First-principles data

Q: What does revPBE give for diopside (CaMgSi₂O₆) (C2/c, no. 15) (remark: of the electrons alone, at long wavelengths)?
A: The refractive index is 1.72 and the birefringence is 0.0419.
In the lab, it shows a refractive index of 1.67 (diopside, at 589 nm, anisotropic crystal) and a size of the birefringence of 0.029 (diopside, single crystal, natural gem material).

Task: estimate the revPBE+D3 result for antiferroelectric orthorhombic PbHfO₃ (remark: of the electrons alone, at long wavelengths).
Answer: refractive index 2.46 and birefringence 0.0420

Q: What does BLYP give for kotoite-type Ni₃(BO₃)₂ (remark: of the electrons alone, at long wavelengths)?
A: The refractive index is 2.50 and the birefringence is 0.141.

Q: What does B3LYP give for ordered chalcopyrite ZnSnP₂ (remark: of the electrons alone, at long wavelengths)?
A: The refractive index is 3.17 and the birefringence is 0.0184.

Q: What does r²SCAN give for monoclinic double perovskite Sr₂YNbO₆ (remark: of the electrons alone, at long wavelengths)?
A: The refractive index is 2.05 and the birefringence is 0.0106.

Q: What does r²SCAN give for rock salt CsF (Fm3̄m, no. 225) (at the r2SCAN+D4 geometry) (remark: of the electrons alone, at long wavelengths)?
A: The refractive index is 1.51 and the birefringence is 0.000.
In experiments on it, the refractive index is 1.506 (at 300 nm).

Task: estimate the RPBE result for rutile TiO₂ (remark: of the electrons alone, at long wavelengths).
Answer: refractive index 2.79 and birefringence 0.304
As measured, it has a refractive index of 2.8 (rutile, powder, filler pigment) and a size of the birefringence of 0.287 (rutile, mean value).

Q: What does PBE give for tetragonal BaWO₄ (remark: of the electrons alone, at long wavelengths)?
A: The refractive index is 1.84 and the birefringence is 0.00192.
Experimentally, it has a refractive index of 1.84.